Ir2 Li1 Te4 (R-3m, no. 166) was studied in r2SCAN+rVV10, where its bulk elastic modulus equals 55 GPa.

CaIrO3 (Pnma) was studied in r²SCAN (remark: the magnetic order is undecided), where its magnetic moment per atom equals 0.00 Bohr magnetons per atom. As measured, CaIrO3 (Cmcm) has a saturation moment per atom of 0.008 μB (polycrystal, 5 K, SQUID magnetometry).

Within r2SCAN+U+rVV10, the (010) surface of CuCr2O6(OH)2 (P21/c) is found to have a specific surface energy of 0.33 J/m2.

Within r2SCAN+U, a neutral O vacancy in NiWO4 (P2/c) is found to have a change in net spin moment caused by a single vacancy of 0.00 μ_B.

Within HSE, Bi1 Co3 Sn2 Ta1 V1 Zr1 (Cm, no. 8) is found to have a computed smallest direct gap of 1.59 eV.

Ba1 O3 (Aea2, no. 41) was studied in HSE, where its computed smallest direct gap equals 4.49 eV and its computed band gap with SOC equals 4.49 eV.

Within r²SCAN, Ga3 Li2 Ni2 (R-3m, no. 166) is found to have a shear modulus G of 58 GPa.

Within r²SCAN, Cr5 Mg1 Mn1 Te8 (C2/m, no. 12) is found to have a V/N of 25.0 Å^3/atom.

Within r²SCAN, Ni2 P1 Si1 (Pbca, no. 61) is found to have a ρ_calc of 5.97 g/cm^3, a ΔE vs. competing phases of 22 meV/atom, an energy of cohesion of 4.79 eV/atom and an electronic DOS g(EF) of 0.36 per eV per atom.

Within r²SCAN, the (112) surface of LiBeVO4 (I-4) is found to have a specific surface energy of 0.73 J/m2.

Within r²SCAN, the (111) surface of Mg4Ir7Si6 (Im-3m) is found to have a work function of 4.65 eV.

Within r2SCAN+U, pyrophanite (MnTiO3) (R-3, no. 148) is found to have an E_form of -2.84 eV/atom. In experiments on it, the formation enthalpy is -1350.7 kJ/mol (pyrophanite, 298 K).

Within the study of doping limits (r2SCAN+rVV10, against HSE06's band edges), Ga1 In1 Li2 Se6 Si2 Te2 (P1, no. 1) is found to have an n-type doping limit below the CBM of 0.99 eV, a p-type Fermi-level pinning energy above the valence-band maximum of 0.99 eV and a minimum of the electron and hole doping limits of 0.99 eV.

Within r²SCAN, Ag2 Fe16 Ga5 Te4 (P4/mmm, no. 123) is found to have a largest atom-resolved magnetic moment of 2.88 μ_B, a spontaneous magnetization of 0.00 T, a modulus of the electron spin polarization P(EF) of 0.00 % and an energetic preference for ferromagnetism over the lowest-lying alternative ordering of -19 meV per magnetic atom.

Within r2SCAN+rVV10, Cs2PtZnBi2 (P-4m2) is found to have a V/N of 34.6 Å^3/atom.

Sb3 Se6 Y1 (P2_1/m, no. 11) was studied in HSE, where its computed smallest direct gap equals 1.06 eV and its computed band gap with SOC equals 0.94 eV.

Within r²SCAN, Au6 Cd1 Pd1 (I4/mmm, no. 139) is found to have a ρ_calc of 16.72 g/cm^3, a ΔE vs. competing phases of 12 meV/atom, an energy of cohesion of 3.35 eV/atom and an electronic DOS g(EF) of 0.30 per eV per atom.

Within r²SCAN, Zr9C6As4 (P-3m1) is found to have a magnetic moment per atom of 0.00 Bohr magnetons per atom.

BaCa2P2 (P-3m1) was studied in LAK, where its V/N equals 31.3 Å^3/atom.

As1 Te1 Y1 (Pnma, no. 62) was studied in r2SCAN+rVV10, where its bulk elastic modulus equals 72 GPa.

Within r²SCAN, Cu21 La1 Pt12 Zn2 (R-3, no. 148) is found to have a ρ_calc of 13.45 g/cm^3, a ΔE vs. competing phases of 113 meV/atom, an energy of cohesion of 4.56 eV/atom and an electronic DOS g(EF) of 0.35 per eV per atom.

Hg1 Te2 (P3_221, no. 154) was studied in r2SCAN+rVV10, where its average surface energy γ_avg of the Wulff particle equals 0.32 J/m2, its area fraction of the dominant facet family in the Wulff shape equals 43 %, its flatness of the equilibrium crystal shape equals 1, its Wulff shape elongation equals 1.44, its Wulff shape sphericity Ψ equals 0.90 and its formation energy of a 5 nm nanoparticle equals 0.011 eV/atom.

Mg1 Pt6 V1 (Fm-3m, no. 225) was studied in r²SCAN, where its magnetic moment per atom equals 0.08 Bohr magnetons per atom.

Within r²SCAN, H1 Ru8 (P-1, no. 2) is found to have a V/N of 12.4 Å^3/atom.